Computed values

crystal, symmetry, case, method, volume [Å³ per atom], experimental value
La₉Co₂NiBi₃, P3̄m1, +2.4% uniaxial strain along [1-100], r²SCAN, 31, -
A-La₂O₃, -, +2% uniaxial strain along [11-20], LAK, 17, unstrained La2O3 (Ia-3): volume 18.62 Å³/atom (diffraction)
ZrNiGa, P6̄2m, -, SevenNet-l3i5 (machine-learned potential), 16, -
RuIr, P3̄m1, -1% biaxial strain in the (0001) plane, SCAN, 13, -
NiB₄, R3̄m, -0.8% biaxial strain in the (0001) plane, HSE, 7, -
LuScMn4C4, F222, -, HSE, 11, -
LiBaBiICl₅, P1, -, GGA-PBEsol, 31, -
ScTa₂In₃, Cmmm, -, PET-MAD-S 1.6 (machine-learned potential), 20, -
CsNa₂SbSe₄, I4̄2m, -, MACE-MPA-0 (machine-learned potential), 35, -
Mg₂Hg₂ZnTe₅, I4̄m2, +2% biaxial strain in the (001) plane, GGA-PBEsol, 33, -
In₂AlP₂As, I4/mmm, -, r²SCAN, 20, -
MnRuPt₂Ni₂, P2/m, -, GGA-PBEsol, 13, -